Simulation summary

Q: What does vdW-DF-cx give for B5AlP5As (P3m1)?
A: The calculated band gap is 0.0 eV.

Q: What does r2SCAN give for Mn2PtPdNi2 (P4/mmm) (at p = 2 GPa)?
A: The calculated band gap is 0.0 eV.

Task: estimate the PBEsol+DMFT result for MnCu2Ga (Fm-3m) (starting from the I4/mmm structure).
Answer: calculated band gap 0.0 eV

Task: estimate the PBEsol result for CrNb2AlC3 (R3m).
Answer: calculated band gap 0.0 eV

Task: estimate the SG4 result for Tl2AsBi (I-42d) (-2.4% biaxial strain in the (110) plane).
Answer: calculated band gap 0.0 eV

Task: estimate the HSEsol result for GeBi2S2Te2 (Imm2) (at p = 2 GPa).
Answer: calculated band gap 0.0 eV

Q: What does evGW0@r²SCAN give for ordered CdS0.25Se0.75 (Pmm2)?
A: The calculated band gap is 1.6 eV.

Q: What does HSE06 give for CuCPS (R3m)?
A: The calculated band gap is 1.5 eV.

Q: What does HSE06 give for GeSe2 (Fdd2) (under biaxial strain of -1.2% in the (100) plane)?
A: The calculated band gap is 2.5 eV.
In experiments on unstrained GeSe2 (P21/c), the band gap is 2.74 eV (at an unstated temperature).

Q: What does HISS+SOC give for Hf6CuTeSe (P-6)?
A: The calculated band gap is 0.0 eV.

Q: What does Hartree-Fock give for C2H6Hg (P21/c) (at p = 1 GPa)?
A: The calculated band gap is 11.2 eV.

Task: estimate the r2SCAN result for CsZn4P3 (R-3m).
Answer: calculated band gap 0.6 eV